formula & space group & system & theory & remark & result & experiment \\
\hline
CrTiZr & Imma, No. 74 & - & MACE-MPA-0 (machine-learned potential) & - & formation enthalpy 0.04 eV atom⁻¹ & - \\
CoPt & P-3m1, No. 164 & - & r²SCAN & - & calculated E_g 0.00 eV & CoPt (P4/mmm): band gap 0 eV (metallic, no gap) \\
C2H6N10O2 & P-1 & +2% biaxial strain in the (001) plane & optB86b-vdW & doubtful & electron band mass 3.90 m0 & - \\
Al4Gd2NiSi2 & I4/mmm, No. 139 & - & PET-OMat-S (machine-learned potential) & - & formation enthalpy -0.62 eV atom⁻¹ & - \\
Nb8Ni3Pd & C2/m, No. 12 & - & HISS+SOC & - & calculated E_g 0.00 eV & - \\
Cu2MnNi8 & C2/m, No. 12 & - & r²SCAN & - & average distance from the Ni site to its 12 nearest neighbors 2.488 Å & - \\
Al4GaN2P3 & R3m, No. 160 & - & r²SCAN & - & average volume per atom 16.3 Å³ per atom & - \\
LuScSe4Tl2 & P2/m, No. 10 & - & HSE06 & - & calculated minimum vertical band gap 1.601 eV & - \\
Au2InSn4 & R-3m, No. 166 & - & r²SCAN & - & mass per unit volume 9.087 g cm⁻³; avg. NN distance r_NN 2.878 Å; length of lattice vector a 4.666 Å; c-axis length 28.60 Å; average distance from the In site to its 8 nearest neighbors 3.074 Å & - \\
ordered Ta0.625Nb0.375 & P4/mmm, No. 123 & (001) biaxial strain, ε = +1.5% & SevenNet-l3i5 (machine-learned potential) & - & average volume per atom 18.5 Å³ per atom & - \\
Mg3BeN2O & P4/mmm & - & r²SCAN & - & elastic constant C33 340.4 GPa; elastic constant C44 48.93 GPa; Poisson's ratio (Voigt–Reuss–Hill average) 0.260; polycrystalline longitudinal sound velocity 9.075 km s⁻¹; speed of sound (shear waves, polycrystal) 5.170 km s⁻¹; Θ_D (elastic) 788.3 K & - \\
LaAuIn5 & P4/mmm & - & r²SCAN & - & calculated E_g 0.00 eV & - \\
AgAl4Cu2 & R-3m, No. 166 & - & HSE06 & - & density of states within about 0.2 eV of the Fermi energy 0.294 states/eV per atom & - \\
V3GaC & Cmcm & - & r²SCAN & - & density of states within about 0.2 eV of the Fermi energy 0.575 states/eV per atom & - \\
C6H10Cl4N4Pt & P-1, No. 2 & - & HSE06+D3 & - & calculated minimum vertical band gap 3.999 eV & - \\
AlFeGa & I4mm, No. 107 & at p = 8 GPa & HSE06 & - & calculated minimum vertical band gap 1.548 eV & - \\
1T-TiSe2 & P-3m1 & -0.75% uniaxial strain along [11-20] & r2SCAN+D3(BJ) & - & length of lattice vector a 3.535 Å; c-axis length 6.039 Å; mass per unit volume 5.253 g cm⁻³; avg. NN distance r_NN 2.542 Å; smallest first-neighbour distance of selenium 2.542 Å; longest center-to-vertex distance in the Se coordination polyhedron 2.548 Å & unstrained TiSe2 (P-3m1): a = 3.533 Å; unstrained TiSe2 (hexagonal, P-3m1): density 5.26 g/cm³ \\
Ni7Zr & P-6m2, No. 187 & fixed NbNi7 cell & r²SCAN & - & speed of sound (shear waves, polycrystal) 2.699 km s⁻¹; Θ_D (elastic) 404.2 K & - \\
C8H9NOS & P-1, No. 2 & at p = 3 GPa & r2SCAN+D3(BJ) & - & average volume per atom 8.3 Å³ per atom & C8H9NOS (P-1) at ambient pressure: volume 10.35 Å³/atom (223 K, diffraction) \\
CrMo2Si6 & C222, No. 21 & - & r²SCAN & - & formation enthalpy -0.35 eV atom⁻¹ & - \\
Te4Ti3 & R-3m, No. 166 & - & LDA & - & average volume per atom 24.0 Å³ per atom & - \\
Al3Co2Fe7 & C2/m, No. 12 & - & PET-OMat-S (machine-learned potential) & - & K_0 166 GPa & - \\
ordered Cr4In0.5Ga0.5 & P4/m, No. 83 & [110], [001] shear strain component = +3% & PET-OMat-S (machine-learned potential) & - & total energy per atom referenced to zero strain 3.129 meV/atom; shear stress 2.656 GPa & - \\
AlPd2Ta & P6_3/mmc, No. 194 & - & HSE06 & - & density of states within about 0.2 eV of the Fermi energy 0.428 states/eV per atom & - \\